Computed values

Formula, Symmetry, System, lab value, Method, Remark, Result
MoWSe2S2, No. 156, "Bi incorporated on the Se sublattice (next to 3 W), 1 in 8", -, PBE+D3(BJ), "doubtful: the moment doesn't fit the electron count, so bands are partly filled on this k-mesh", net μ_spin per cell 0.626 Bohr magnetons; max. atomic spin moment m_s 0.087 Bohr magnetons
AlCuNBr, No. 24, "neutral Cu vacancy defect, under +1.6% of biaxial strain in the (001) plane (on the ordered crystal's own axes), 32-atom cell", -, DFT (PBEsol), "doubtful: the moment doesn't fit the electron count, so bands are partly filled on this k-mesh", net μ_spin per cell 0.558 Bohr magnetons; max. atomic spin moment m_s 0.123 Bohr magnetons
Ag4KCsCl4IBr, No. 6, -, -, PET-OMat-S+D3(BJ) (machine-learned potential), doubtful: it relaxed to a cell whose proportions differ from the given one's by over 8%, transverse acoustic velocity v_T in polycrystalline form 1.053 km s⁻¹; Debye temperature (elastic) 114.1 K
ordered W0.25Mo0.75Te2, No. 25, "neutral Mo-on-Te antisite (site 2 of 4), 24-atom cell", -, rVV10, -, mean outward NN displacement Δr around the defect -0.214 Å; maximum host-atom displacement Δr_max 0.227 Å
Fe, Fm-3m, -, volume = 11.58 Å³/atom (diffraction), DFT-LDA, doubtful, cell volume per atom 9.6 Å^3/atom
Co2RhRu, No. 123, "(110) face, 5.6 Å film", -, DFT (PBE), -, calculated energy gap 0.00 eV
W2Se3Te, P21/m, "sheet, 2 layers", -, hybrid DFT (HSE06), -, E_vac − E_CBM 3.31 eV
Sn3SeTe2, P-3m1, "(10-10) surface, 7.6 Å film", -, DFT (PBEsol), -, calculated minimum direct band gap 0.555 eV